We ran r2SCAN+rVV10 on A15-type V₃Ge and found that its stiffness matrix element C33 is 302 GPa, its stiffness matrix element C44 is 63.1 GPa and its stiffness matrix element C66 is 63.1 GPa. When V3Ge (Pm-3n) is measured, the C44 is 69.8 GPa (at room temperature, by ultrasonic pulses, on a single crystal).

We ran BLYP on C15 NbCr₂ and found that its formation enthalpy is -0.01 eV/atom. When NbCr2 (Fd-3m) is measured, the formation enthalpy is -20.9 kJ/mol, or -0.0722 eV/atom (cubic, 298 K).